potassium iron selenide KFeSe2 (C2/c, #15), -1.5% biaxial strain parallel to (001)
functional: DFT-PBE
remark: not the ground state
calculated bandgap: 0.00 eV

IrSi (P213)
functional: DFT-PBE
V/N: 13.6 Å³/atom
experiment: IrSi (Pnma): volume 13.99 Å³/atom (diffraction)